DFT results

γ-CuBr, +2% isotropic strain within the (111) plane
functional: GGA-PBE
cell parameter a: 5.764 Å
ρ: 4.980 g cm⁻³
average nearest-neighbor distance: 2.496 Å
shortest bond length from Cu to its first coordination sphere: 2.496 Å
maximum first-shell bond length around copper: 2.497 Å
measured: unstrained CuBr (sphalerite, F-43m): density = 5.06 g/cm³; unstrained CuBr (γ, cubic, F-43m): a = 5.69 Å

PbSnSSe (Amm2), uniaxially strained by -3% along [100]
functional: r²SCAN+rVV10
mean atomic volume: 26 Å3/atom

rock-salt ZnS (Fm-3m)
functional: LDA
remark: doubtful: it includes the strain energy of another functional's geometry
relative total energy (P3m1 phase taken as zero): 271.8 meV atom⁻¹

Ga2MnO5 (Cmcm)
functional: r²SCAN
total magnetic moment per atom: 0.4 Bohr magnetons per atom

MoReS2Te2 (Pm), at 4 GPa
functional: PBE+D3(BJ)
cell parameter a: 5.704 Å
b lattice parameter: 3.204 Å
length of lattice vector c: 12.80 Å
ρ: 8.557 g cm⁻³
average nearest-neighbor distance: 2.478 Å
shortest bond length from Re to its first coordination sphere: 2.340 Å

PbF2 (Fm-3m)
functional: WC+SOC
effective mass of electrons: 0.74 m_e

osbornite (TiN)
functional: PW91
density of states within about 0.2 eV of the Fermi energy: 0.426 states/eV per atom
mean Fermi velocity ⟨v_F⟩: 6.989 10⁵ m/s

fcc Al, 4.5 GPa
functional: AM05
density of states within about 0.2 eV of the Fermi energy: 0.364 states/eV per atom
mean Fermi velocity ⟨v_F⟩: 14.71 10⁵ m/s

t-Te, -1% isotropic strain within the (0001) plane
functional: PBE+D3+SOC
mean atomic volume: 33 Å3/atom
measured: unstrained Te (P3121): volume = 34.00 Å³/atom (diffraction)

ReMo3S8 (P-6m2)
functional: PBE+D3(BJ)
ρ: 5.897 g cm⁻³
average nearest-neighbor distance: 2.398 Å
cell parameter a: 3.146 Å
length of lattice vector c: 24.00 Å
mean bond length between the Re site and its 6 nearest neighbours: 2.397 Å

wurtzite GaP, (0001) plane strained biaxially by +3%, remaining dimensions unchanged
functional: PET-OMat-S (machine-learned potential)
E_strain: 21.69 meV atom⁻¹
mean in-plane stress (negative in compression): 5.055 GPa

In2GaSe3, sheet, -0.5% uniaxial strain along a shortest lattice vector
functional: GGA-PBEsol
effective mass of electrons: 0.17 m_e

WMoN2 (P-6m2)
functional: PET-OMAD-S (machine-learned potential)
relative energy vs. the P3m1 ordering with 12% heteroatomic pairs: 0.138 meV atom⁻¹

Bi3SbTe6, sheet
functional: rev-vdW-DF2
remark: doubtful
ionization energy: 5.4 eV

Ge2SiC (R3m), at 4 GPa
functional: GGA-PBE
cell parameter a: 3.401 Å
ρ: 4.970 g cm⁻³
average nearest-neighbor distance: 2.106 Å
shortest bond length from Ge to its first coordination sphere: 2.028 Å
maximum first-shell bond length around germanium: 2.378 Å
relative volume change: -4.794 %

HfMo3N4 (P2/m), +4.5% [001]/[010] shear strain
functional: SevenNet-0 (machine-learned potential)
E_strain: 7.308 meV atom⁻¹
shear stress: 4.990 GPa

Ag3Pd3Sn2 (Pm)
functional: GGA-PBEsol
mean atomic volume: 17 Å3/atom

KNbO3 (C2/m)
functional: r²SCAN
calculated energy gap: 3.9 eV

BiNbAs2Cl2 (P-6m2)
functional: LDA
density of states within about 0.2 eV of the Fermi energy: 0.559 states/eV per atom

HgSiS3, sheet
functional: rev-vdW-DF2
ΔE_f: -0.1 eV per atom

In3AlAs4 (R3m), -0.75% isotropic strain within the (0001) plane
functional: GGA-PBE
calculated energy gap: 0.0 eV

Ca3MnNiO6 (R-3c)
functional: r²SCAN
largest local spin magnetic moment μ_spin: 2.830 Bohr magnetons
measured: ordered moment = 2.2 μB (for Mn, neutron powder diffraction)

In2Ga2SSe3 (P3m1)
functional: MACE-MPA-0+D3(BJ) (machine-learned potential)
mean atomic volume: 27 Å3/atom

Ga2AlSbAs2 (I-4m2)
functional: PET-MAD-S 1.6 (machine-learned potential)
second-order elastic constant C44: 48.87 GPa
ν_VRH: 0.248
empirically predicted hardness H_V: 5.657 GPa
longitudinal acoustic velocity (polycrystalline average): 4.783 km s⁻¹
speed of sound (shear waves, polycrystal): 2.768 km s⁻¹
elastic-constant Debye temperature T_D: 313.7 K